Calculated properties

Crystal & Space group & System & Theory & Remark & Result & experimental value \\
\hline
hexagonal NiO3Sr & - & - & revM06 & - & calculated E_gap 5.01 eV & - \\
O8Pb2Sn3 & C2/m & - & SevenNet-l3i5 (machine-learned potential) & without LO-TO splitting & highest-frequency Γ mode without LO–TO splitting 555 cm^-1 & - \\
MgPb3S4 & P4/mmm & +2% biaxial strain in the (001) plane & HSE06 & - & strain along the (001) plane normal -0.642 % & - \\
Co2Ga2Se5 & P-3m1 & - & PBEsol+DMFT & - & calculated E_gap 0.00 eV & - \\
HfInPd2 & P4/mmm & - & r2SCAN & - & lowest zone-center optical phonon frequency (negative if imaginary) 84.50 cm^-1 & - \\
Cu3Zn4 & I4/mmm & -3% uniaxial strain along [110] & PBEsol & doubtful & strain energy 3.582 meV atom⁻¹ & - \\
C4Cl4S3 & P-1 & at 4.5 GPa & r2SCAN+D3(BJ) & - & calculated direct gap E_g,dir 1.790 eV & - \\
orthorhombic Br3CsPb & - & -1% biaxial strain in the (010) plane & PBEsol & - & directional harmonic mean hole mass ⟨1/m_h*⟩⁻¹ 1.341 m_0; strain energy 0.591 meV atom⁻¹; average in-plane stress (tensile positive) -0.236 GPa & unstrained Br3CsPb (Pnma): hole mass = 0.24 m_e (single crystal, angle-resolved photoelectron spectroscopy) \\